First-principles data

Q: What does derived from diffusion Monte Carlo on cohesion (with LDA's fixed nodes) and from the RPA on formation and cohesion (on r2SCAN's orbitals) give for Ca1 Mg1 Te2 (space group R3̄m)?
A: The RPA underbinding in the cohesive energy is 0.25 eV per atom.

Q: What does r2SCAN+U give for Co6 O25 Sr12 Zn2 (space group C2/m)?
A: The V/N is 13.3 Å^3/atom.

Q: What does r²SCAN give for C2 Ta1 Zr1 (space group R3̄m)?
A: The V/N is 12.0 Å^3/atom.

Q: What does r2SCAN+rVV10 give for gallium antimonide (GaSb)?
A: The ρ is 5.59 g/cm³ and the cohesive energy is 3.12 eV per atom.
In experiments on it, the density is 5610 kg/m³, or 5.61 g/cm³ (zincblende, 298 K) and the cohesive energy is 134 kcal/mol (ZnS type, atomization enthalpy at 298 K, thermochemical cycle).

Task: estimate the r²SCAN result for Ga1 Li1 O6 Si2 (space group C2/c).
Answer: ρ 3.74 g/cm³, energy relative to competing phases 13 meV/atom and cohesive energy 5.79 eV per atom

Task: estimate the r²SCAN result for the (010) face of potassium arsenite (KAsO₂) (space group Cc).
Answer: ionization potential 4.71 eV

Q: What does r²SCAN give for the (301) surface of V8Cr (space group I4/mmm)?
A: The work function φ is 4.81 eV.

Task: estimate the the RPA on formation and cohesion (on r2SCAN's orbitals) result for Ca1 H7 Sc2 (space group I4/mmm).
Answer: cohesive energy E_coh from ACFDT-RPA 3.16 eV per atom and ΔEf^RPA -0.59 eV per atom

Q: What does r2SCAN+U give for spinel cobalt rhodite?
A: The ρ is 7.04 g/cm³ and the energy relative to competing phases is -44 meV/atom.

Task: estimate the r²SCAN result for Al2 Na2 S3 Te1 (space group C2).
Answer: formation energy -1.26 eV per atom

Q: What does HSE06 give for K2 Te2 Zn1 (space group P4̄m2)?
A: The calculated energy gap is 1.54 eV.
Experiment gives K2 Te2 Zn1 (Ibam) a band gap of 3.0 eV (powder, optical).

Q: What does r²SCAN give for face-centered cubic lead?
A: The modulus of rigidity (G) is 11 GPa and the tensile modulus is 29 GPa.
Experiment gives it a shear modulus of 5.5 GPa (fcc) and a Young's modulus of 16 GPa (thin rod).

Q: What does the RPA on the spins' coupling (on r2SCAN+U's orbitals) give for Mo1 Na3 O4 (space group Pmn2₁)?
A: The FM stabilisation energy in the random-phase approximation (RPA) is -1 meV per magnetic atom.

Q: What does a photovoltaic cell's simulation (drift-diffusion, with HSE06's gap and AMSET on r2SCAN's bands) give for B1 P1 Si2 (space group I4̄2d)?
A: The PV cell efficiency (lamp illumination) is 0 %.

Task: estimate the r²SCAN result for the (112̄3) face of Co2 O6 Sr3 (space group R3̄c) (remark: may be polar).
Answer: γ_surf 1.03 J m⁻²

Q: What does r²SCAN give for Cd1 Cs1 Lu1 Te3 (space group Cmcm)?
A: The net magnetic moment μ is 0.00 μ_B/atom.

Q: What does HSE06 give for La2 Sr1 Te4 (space group I4̄2d)?
A: The calculated energy gap is 1.89 eV.

Task: estimate the spin-polarised G0W0@HSE06 (with PBEsol+U's spin-orbit coupling added) result for V2O3 (space group C2/c).
Answer: conduction band edge spin splitting (HSE06+G0W0 with SOC) 0.00 eV, fundamental gap from one-shot GW on top of HSE06 including spin–orbit effects 2.25 eV and E(lowest empty d) − E_CBM (G₀W₀/HSE06 + SOC) 0.00 eV

Q: What does r²SCAN give for Sn1 Zn1 Zr6 (space group Fm3̄m)?
A: The modulus of rigidity (G) is 55 GPa and the tensile modulus is 139 GPa.

Task: estimate the r²SCAN result for the (100) surface of HfTa3Si2 (space group Fmm2).
Answer: work function φ 4.52 eV

Task: estimate the r²SCAN result for the (101) face of Ag1 Ba2 O4 Sc1 (space group P4/mmm).
Answer: γ_surf 0.85 J m⁻²

Task: estimate the r²SCAN result for C1 V3 Zr3 (space group Fd3̄m).
Answer: largest atomic magnetic moment 1.28 μB, magnetic polarization J 0.00 T, spin polarization ratio at the Fermi energy (absolute value) 0.00 % and energy gain of the FM state over the most stable alternative spin configuration -7 meV per magnetic atom

Task: estimate the r2SCAN+U result for Cs2 O13 V5 (space group I4mm).
Answer: V/N 17.9 Å^3/atom

Q: What does r2SCAN+U give for O4 Sn1 V1 (space group P1̄) (remark: the magnetic order is undecided)?
A: The largest atomic magnetic moment is 0.81 μB and the magnetic polarization J is 0.18 T.

Q: What does r²SCAN give for the (110) face of B2 Ir1 V2 (space group Pnnm)?
A: The γ_surf is 3.22 J m⁻².

Task: estimate the LDA result for the (221) surface of Mo3Ir (space group Pm-3n).
Answer: work function φ 4.65 eV

Task: estimate the r²SCAN result for magnesium cyanamide (MgCN₂) (space group I4̄2d).
Answer: K0 61 GPa

Task: estimate the r²SCAN result for the (311) face of magnesium aluminate spinel (remark: may be polar).
Answer: γ_surf 2.04 J m⁻²
When MgAl2O4 (spinel, Fd-3m) is measured, the mean surface energy is 1.8 J/m² (surface enthalpy, derived indirectly, oxide melt solution calorimetry).

Q: What does r2SCAN+U+rVV10 give for Ba1 Cu2 O10 Pt1 Sr2 Y2 (space group Cm)?
A: The modulus of rigidity (G) is 54 GPa and the tensile modulus is 141 GPa.

Q: What does r²SCAN give for H6 Na2 Nb1 (space group P6̄2m)?
A: The largest atomic magnetic moment is 0.21 μB, the magnetic polarization J is 0.00 T, the spin polarization ratio at the Fermi energy (absolute value) is 0.00 % and the energy gain of the FM state over the most stable alternative spin configuration is -11 meV per magnetic atom.

Task: estimate the r2SCAN+U result for Hf1 Ni2 O4 (space group Fd3̄m).
Answer: largest atomic magnetic moment 1.71 μB, magnetic polarization J 0.59 T and energy gain of the FM state over the most stable alternative spin configuration 1 meV per magnetic atom

Q: What does r²SCAN give for gadolinium aluminate perovskite (space group Pnma)?
A: The largest atomic magnetic moment is 6.86 μB, the magnetic polarization J is 0.00 T and the energy gain of the FM state over the most stable alternative spin configuration is -2 meV per magnetic atom.
Experiment gives GdAlO3 (Pnma) an ordered moment of 6.1 μB (for Gd, below 0.83 of the Néel temperature, neutron diffraction).